tetragonal SnO2 [#137] by DFT-PBE (remark: doubtful) => atomic volume 12 Å^3/atom [observed: SnO2 (P42/mnm): volume = 11.92 Å³/atom (diffraction)]
hexagonal Fe6ZrSi6 [#191] by PET-OMat-S (machine-learned potential) (remark: not the ground state) => second-order elastic constant C44 105.1 GPa, ν_VRH 0.286, longitudinal acoustic velocity (polycrystalline average) 7.032 km s⁻¹, transverse wave speed c_T in a polycrystalline solid 3.852 km s⁻¹, Debye temperature from elastic constants 553.3 K
orthorhombic ordered Hf0.5Ti0.5Si [#26] by optB88-vdW => density of states within about 0.2 eV of the Fermi energy 0.274 states/eV per atom
InGaMgO4 [R3m], +1.5% biaxial strain in the (0001) plane by DFT-PBEsol => lattice strain perpendicular to the (0001) planes -1.379 %